Calculated properties

With DFT (LDA), we obtain for the (010) surface of Na3In2CoO6 (C2/m) (9.4 Å film) an ionization potential of 4.05 eV. With DFT-PBEsol, we obtain for the CaCdF₄(100) surface (#12) (18.7 Å slab) an ionization potential of 8.06 eV. With DFT-PBE, we obtain for the zinc-blende GaN(110) surface (#216) (9.6 Å slab) an ionization potential of 5.76 eV. Experimentally, GaN (P63mc) has an ionisation energy of 7.5 eV (p-type; sum of electron affinity and band gap). Calculations on the (11-20) surface of GaBN2 (P3m1) (4.3 Å film) with vdW-DF-cx yield an ionization potential of 5.18 eV. With HSE06@PBE, we obtain for the (010) surface of MgZn2O3 (Imm2) (19.4 Å film) an ionization potential of 7.59 eV. With DFT-r2SCAN, we obtain for the AsGa₂InP₂(010) surface (#8) (4.0 Å slab) an ionization potential of 5.63 eV. With r2SCAN+rVV10, we obtain for an isolated sheet of PtSe₂Te₂Zr (#6) (2L) (remark: doubtful) an ionization potential of 5.07 eV. With PBE+D3(BJ), we obtain for a sheet of WS2 (P63/mmc) (5 layers) an ionization potential of 5.07 eV. Experiment gives WS2 (R3m) an ionisation energy of 5.74 eV (film, 1 layer).